ordered MgS0.6Se0.2Te0.2 (Imm2) by r2SCAN => volume 25.2 Å³/atom
Ga4Al2P3As3 (P3m1), uniaxially strained by +0.5% along [11-20] by PBEsol => volume 21.5 Å³/atom
ordered Hf0.75Zr0.25Se2 (C2/m), -0.8% isotropic strain within the (100) plane by PBE+D3(BJ) => volume 23.9 Å³/atom
wurtzite CdSe (P63mc) by r2SCAN => volume 29.0 Å³/atom [measured: volume 28.05 Å³/atom (diffraction)]
InGa2BP4 (P3m1) by PET-OMat-S (machine-learned potential) => volume 19.8 Å³/atom
Hf5Pt3Si8 (Pm) by PBEsol => volume 16.0 Å³/atom
Bi5Sb3Se12 (Pm) by GFN1-xTB (tight binding) => volume 24.4 Å³/atom
Pb2BiTaO6 (R-3) by MACE-MPA-0 (machine-learned potential) => volume 15.6 Å³/atom
ordered TiPtGe0.5Si0.5 (P-4m2) by PET-OMat-S (machine-learned potential) => volume 17.5 Å³/atom
cubic PbZrO3 (Pm-3m) by PBE => volume 14.6 Å³/atom [measured: PbZrO3 (Pbam): volume 14.27 Å³/atom (100 K, diffraction)]
In6P3As2Sb (P-4m2), uniaxially strained by -1.2% along [110] by PET-OMAD-S (machine-learned potential) => volume 27.6 Å³/atom
L12 Pd3Sn by PBEsol => volume 15.7 Å³/atom [measured: volume 15.71 Å³/atom (diffraction)]
VNbC2 (P-6m2), -3% biaxial strain in the (0001) plane by PBE => volume 10.0 Å³/atom
Fe2CoNi (I-4m2) by PBEsol => volume 10.8 Å³/atom
Pb3HfTi2O9 (P4/mmm) by MACE-MPA-0 (machine-learned potential) => volume 13.2 Å³/atom
ZrSiO4 (Ima2) by rigid-ion Morse (force field) => volume 27.0 Å³/atom [measured: ZrSiO4 (I41/amd): volume 10.93 Å³/atom (diffraction)]